First-principles data

| crystal | space group | system | functional | remark | result | expt. |
|---|---|---|---|---|---|---|
| O₄SiSr₂ | I4/mmm | - | hybrid DFT (HSE06) | - | lowest zone-centre optic mode frequency (negative when imaginary) 146.5 cm⁻¹ | - |
| Au2Al | Cmmm | - | PET-MAD-S 1.6 (machine-learned potential) | - | ΔEf -0.21 eV/atom | Au2Al (γ): formation enthalpy = -104.7 kJ/mol |
| α-SSn | - | +2% biaxial strain in the (100) plane, other dimensions held | DFT (PBEsol) | doubtful: it relaxed to a cell whose proportions differ from the given one's by over 8% | calculated minimum direct energy gap 0.862 eV | unstrained SSn (orthorhombic alpha, Pnma): smallest direct gap = 1.5 eV |
| AlBN₂ | Pc | +0.5% uniaxial strain along [001] | GW (G0W0 from HSE06) | - | calculated energy gap 4.42 eV | - |
| CdMg₂O₈Pt₂Zn | Imm2 | +1% uniaxial strain along [010] | DFT (r2SCAN) | - | mean atomic volume 11.6 Å3/atom | - |
| CSi₅Y₈ | I-4 | +1.2% biaxial strain in the (001) plane | DFT (r2SCAN) | - | out-of-plane strain ε⊥ for the (001) orientation -0.459 % | - |
| Ag2Cu2TiSe4 | I-42m | - | PBE0 | - | mean atomic volume 22.9 Å3/atom | - |
| wurtzite MnO | P6₃mc | - | DFT (PBEsol) | not the ground state | density of states N(E) averaged over approximately EF ± 0.2 eV 0.157 states/eV per atom; Fermi velocity averaged over the Fermi surface 1.676 10⁵ m/s; spin polarization ratio near the Fermi energy 11.38 %; max. atomic spin moment ms 4.130 Bohr magnetons | MnO (Fm-3m): ordered moment = 5 μB (for Mn, neutron diffraction) |